Calculated properties

Pt (platinum), +1.6% (001) biaxial strain; DFT-PBEsol; average volume per atom 15.2 A^3/atom; vs experiment: unstrained Pt (Fm-3m): volume = 15.09 Å³/atom (diffraction)
wurtzite InN in P63mc; LAK; average volume per atom 16.2 A^3/atom; vs experiment: volume = 15.39 Å³/atom (diffraction)
cubic InScO3 in Pm-3m, cubic; revTPSS; average volume per atom 13.2 A^3/atom
orthorhombic Mg2Cd2SSeTe2 in Pmm2, orthorhombic, -1% (001) biaxial strain; DFT-PBE; average volume per atom 30.2 A^3/atom
trigonal Ga3AlP2As2 in P3m1, trigonal; PET-OMat-S (machine-learned potential); average volume per atom 22.3 A^3/atom
TaWCo6 in P4/mmm; PET-OMat-S (machine-learned potential); average volume per atom 11.8 A^3/atom
trigonal Al2GeGa5 in P3m1, trigonal; DFT-r2SCAN; average volume per atom 21.9 A^3/atom
TaMo3N4 in C2/m; DFT-r2SCAN; average volume per atom 10.2 A^3/atom
AlBNP in P-6m2; CHGNet 0.3.0+D3(BJ) (machine-learned potential); average volume per atom 15.3 A^3/atom
51R-silicon carbide in R3m, rhombohedral; PET-OMat-S (machine-learned potential); average volume per atom 10.5 A^3/atom; vs experiment: volume = 10.34 Å³/atom (51-layer polytype, diffraction)
monoclinic ordered Ga0.4Al0.6 in C2/m, monoclinic, -2.4% (001) biaxial strain; DFT-PBE; average volume per atom 17.0 A^3/atom
trigonal ReTe2 (rhenium ditelluride) in P-3m1, trigonal; DFT (LDA); average volume per atom 23.6 A^3/atom
trigonal CuNiAl3 in P3m1, trigonal; EAM (force field); average volume per atom 15.9 A^3/atom
orthorhombic Pb2BiTaO6 in Amm2, orthorhombic, -1.5% (100) biaxial strain; DFT-PBEsol; average volume per atom 16.3 A^3/atom
monoclinic Ti3NiSi4 in Pm, monoclinic, -1.5% (100) biaxial strain; DFT-PBEsol; average volume per atom 13.5 A^3/atom
Zr2TiNbC2Si2 in Pmm2, -0.8% biaxial strain in the (010) plane; DFT-PBEsol; average volume per atom 14.8 A^3/atom
trigonal Si6Ge5Sn in P3m1, trigonal, -2% strain applied along the [0001] axis; DFT-PBEsol; average volume per atom 22.0 A^3/atom
hexagonal Cu3Sn in P63/mmc, hexagonal, -3% (0001) biaxial strain; DFT (LDA); average volume per atom 13.0 A^3/atom; vs experiment: unstrained Cu3Sn (Cmcm): volume = 14.29 Å³/atom (293 K, diffraction)
tetragonal CoCu2 in I4/mmm, tetragonal; MACE-MPA-0 (machine-learned potential); average volume per atom 11.6 A^3/atom
hexagonal Zr9Re4Ni in P63/mmc, hexagonal; DFT-PBE; average volume per atom 19.9 A^3/atom
tetragonal SrCaTi2O6 in I-42m, tetragonal, -3% (001) biaxial strain; rigid-ion Morse (force field); average volume per atom 11.4 A^3/atom
monoclinic Ga4AsPSb2 in Pm, monoclinic; PET-MAD-S 1.6 (machine-learned potential); average volume per atom 24.9 A^3/atom
Ag5InSn2 in Pmm2, at 1 GPa; DFT-PBE; average volume per atom 20.3 A^3/atom
orthorhombic InGa2As3 in Cmc21, orthorhombic; SevenNet-l3i5 (machine-learned potential); average volume per atom 25.7 A^3/atom
Bi6TeSe5 in P3m1; PET-OMAD-S+D3(BJ) (machine-learned potential); average volume per atom 28.1 A^3/atom
MoC2 in I4/mmm; MACE-MPA-0 (machine-learned potential); average volume per atom 9.2 A^3/atom
orthorhombic CuZnAlBi2 in Pmmm, orthorhombic; DFT-r2SCAN; average volume per atom 23.2 A^3/atom
K2TiMoO6 in P4/mmm; DFT-r2SCAN; average volume per atom 12.1 A^3/atom
orthorhombic SrScCuS3 in Cmcm, orthorhombic; AM05; average volume per atom 19.6 A^3/atom
monoclinic TaNbO5 in C2/m, monoclinic, at a pressure of 4 GPa; DFT-PBEsol; average volume per atom 13.5 A^3/atom
rhombohedral Mg3ZnSi2O8 in R-3m, rhombohedral; SevenNet-0 (machine-learned potential); average volume per atom 9.8 A^3/atom
B1 silver(I) fluoride, -2.4% strain applied along the [001] axis; PET-MAD-S 1.6 (machine-learned potential); average volume per atom 14.9 A^3/atom; vs experiment: unstrained AgF (Fm-3m): volume = 14.89 Å³/atom (diffraction)